{"compound": "ZrSi2O6", "space_group": "C2", "system": "+2% uniaxial deformation along [100]", "method": "WC", "strain energy [meV per atom]": 1.354, "uniaxial stress (tension positive) [GPa]": 1.496}
{"compound": "cubic HfO2", "method": "PBEsol", "formation enthalpy [eV/atom]": -3.6, "observed": "HfO2 (phase not stated): formation enthalpy = -1113.7 kJ/mol"}
{"compound": "Mg3P2", "space_group": "P-3m1", "system": "+1% biaxial strain in the (0001) plane, other dimensions held", "method": "GW (G0W0 from LDA)", "computed direct band gap [eV]": 2.314, "observed": "unstrained Mg3P2 (Ia-3): band gap = 1.6 eV (approximate value)"}
{"compound": "Hf5CuSn3", "space_group": "P63/mcm", "system": "pressure: 4 GPa", "method": "SevenNet-l3i5 (machine-learned potential)", "average volume per atom [Å³/atom]": 20}
{"compound": "Bi4S3Te3", "system": "sheet", "method": "PBE+D4", "ionisation energy [eV]": 5.8}
{"compound": "LiBiMoO6", "space_group": "Imma", "method": "r2SCAN+rVV10", "directional harmonic mean hole mass ⟨1/mh*⟩⁻¹ [m0]": 3.016}
{"compound": "B2 RhAl", "space_group": "Pm-3m", "system": "pressure: 2.5 GPa", "method": "LDA", "average volume per atom [Å³/atom]": 13}
{"compound": "CoIr3Sn4", "space_group": "R3", "method": "PET-OMat-S (machine-learned potential)", "formation enthalpy [eV/atom]": 0.0}
{"compound": "V6AuSi", "space_group": "Pm-3", "method": "PW91", "remark": "doubtful: it includes the strain energy of another functional's geometry", "formation enthalpy [eV/atom]": -0.2}
{"compound": "half-Heusler DyNiSb", "method": "r2SCAN", "average volume per atom [Å³/atom]": 21, "observed": "volume = 20.92 Å³/atom (diffraction)"}
{"compound": "LaPt3B", "space_group": "P6/mmm", "system": "(0001)-plane biaxial strain: -0.8%", "method": "PBE", "computed band gap [eV]": 0.0}
{"compound": "Pd3Ni4", "space_group": "R-3m", "system": "magnetic moments reversed on every other (11-20) plane", "method": "PBE", "average volume per atom [Å³/atom]": 13}
{"compound": "KMgSb", "space_group": "P4/nmm", "method": "PBE", "average volume per atom [Å³/atom]": 33, "observed": "volume = 31.65 Å³/atom (diffraction)"}
{"compound": "Li6Cr2O7", "space_group": "P21/c", "method": "r2SCAN", "net magnetic moment μ [Bohr magnetons per atom]": 0.0}
{"compound": "ordered Ga0.4Al0.6P0.6As0.4", "space_group": "Cm", "method": "SevenNet-0 (machine-learned potential)", "G_Hill [GPa]": 33.27, "aggregate Young's modulus Y (VRH) [GPa]": 87.47}
{"compound": "ZrOS", "space_group": "P-4m2", "method": "LDA", "electron band mass [m0]": 1.04}